First-principles data

Q: What does DD-r2SCANH give for BaMg2P2O8 (P-3, No. 147) (in the unit cell of SrMg2P2O8)?
A: The calculated minimum direct band gap is 9.161 eV.

Task: estimate the DFT (r2SCAN) result for CuPS3 (P42/mnm, No. 136) (P = 6 GPa).
Answer: a-axis length 4.924 Å, unit-cell edge length c 14.92 Å, mass density 3.500 g/cm3, average nearest-neighbor distance 2.071 Å, d_min(Cu–first shell) 2.227 Å and distance from Cu to its farthest first-shell neighbor 2.227 Å
As measured, CuPS3 (P42/mnm) at ambient pressure has a = 5.256, c = 15.066 Å (X-ray diffraction).